Calculated properties

Compound; Symmetry; Case; Method; Remark; Result; experimental value
tetragonal Cs2SnCl2At2; I4/mmm; under an applied pressure of 2 GPa; r2SCAN; -; volume 39.8 Å³/atom; -
cubic Cs3VTe4 (cesium vanadium telluride); I-43m; -; r2SCAN; -; computed smallest direct gap 1.122 eV; -
trigonal Ga2Sb2NP3; P3m1; cell parameters taken from Ga2Al2NP3; r2SCAN; -; density of states within about 0.2 eV of the Fermi level 0.288 states/eV per atom; -
tetragonal dizirconium silicide; I4/mcm; -; revTPSS; doubtful: it includes the strain energy of another functional's geometry; formation energy -0.88 eV/atom; formation enthalpy = -210 kJ/mol, or -0.724 eV/atom (298 K)
triclinic C7H8O2Te; P-1; -; MACE-MPA-0+D3(BJ) (machine-learned potential); doubtful: it relaxed to a cell whose proportions differ from the given one's by over 8%; bulk modulus 14 GPa; -
tetragonal manganese mononitride; I4/mmm; (001) in-plane biaxial strain of +2%, no out-of-plane cell relaxation; HSE06; -; "density of states within about 0.4 eV of the Fermi level 0.201 states/eV per atom; largest spin moment on one atom 3.612 μB"; unstrained MnN (θ, tetragonally distorted rocksalt, I4/mmm): ordered moment = 3.3 μB (for Mn, 298 K, neutron powder diffraction)
orthorhombic Cs3NaTe4 (cesium sodium telluride); Immm; -; vdW-DF-cx; doubtful: it includes the strain energy of another functional's geometry; formation energy -0.93 eV/atom; -
trigonal Mg3Zn3Se5Te; P3m1; -; PBEsol; -; bulk modulus 53 GPa; -
tetragonal Ba2Y2O5 (barium yttrium oxide); P4/mmm; -; r2SCAN; -; volume 18.0 Å³/atom; -
tetragonal Cu2GeSb2; I-42d; -; r2SCAN; -; formation energy 0.27 eV/atom; -
orthorhombic Pb2ZrSnO6 (lead zirconium tin oxide); Pmm2; (001)-plane biaxial strain: +1%; HSE06; -; "longest distance from Sn to its first shell of neighbours 2.108 Å; strain normal to the (001) plane -0.800 %"; -
orthorhombic La-Pt compound La2Pt; Pnma; -; PBEsol; -; formation energy -0.78 eV/atom; -
rhombohedral LiNiC2O6; R-3; -; AM05; -; "density of states within about 0.2 eV of the Fermi level 0.458 states/eV per atom; spin polarisation near the Fermi level 99.99 %; largest spin moment on one atom 0.828 μB"; -
orthorhombic V-Co compound V2Co3; Cmcm; -; HSE06; -; formation energy 0.30 eV/atom; -
BaSrZn2Sn2; P-3m1; -; HSE06; -; computed band gap 0.00 eV; -
tetragonal Ti-Cu-Al compound TiCu2Al5; I4/mmm; -; PBEsol; -; formation energy -0.30 eV/atom; -
PdV2S2Se4; C2/m; -; vdW-DF3-opt1; -; density of states within about 0.2 eV of the Fermi level 0.281 states/eV per atom; -
monoclinic Mg2CrTaN4 (magnesium chromium tantalum nitride); P2/m; +1.5% uniaxial deformation along [100]; HSE06; -; volume 10.0 Å³/atom; -
trigonal KFeAlH6 (potassium iron aluminum hydride); P312; cell parameters taken from KOsAlH6; MS2; -; computed band gap 2.10 eV; -
monoclinic AsFBr2; Cm; -; r2SCAN+D3(BJ); -; bulk modulus 8 GPa; -
orthorhombic Tl2MgFCl3; Immm; -; HSE06; -; formation energy -1.79 eV/atom; -
tetragonal carbon dioxide; P42/mnm; under an applied pressure of 1 GPa; PET-OMat-S+D3(BJ) (machine-learned potential); -; volume 13.8 Å³/atom; CO2 (Pa-3) at ambient pressure: volume = 14.82 Å³/atom (150 K, diffraction)
hexagonal Ir-Co-Ni compound Ir4Co5Ni; P-6m2; -; MACE-MPA-0 (machine-learned potential); -; "elastic constant C44 94.46 GPa; Poisson's ratio (Hill average) 0.297; longitudinal speed of sound in a polycrystal 5.413 km/s; transverse speed of sound in a polycrystal 2.909 km/s; elastic Debye temperature 414.3 K"; -
hexagonal diplatinum silicide; P63/mmc; -; PET-OMat-S (machine-learned potential); -; formation energy -0.47 eV/atom; Pt2Si (I4/mmm): formation enthalpy = -190 kJ/mol (298.15 K, calorimetry)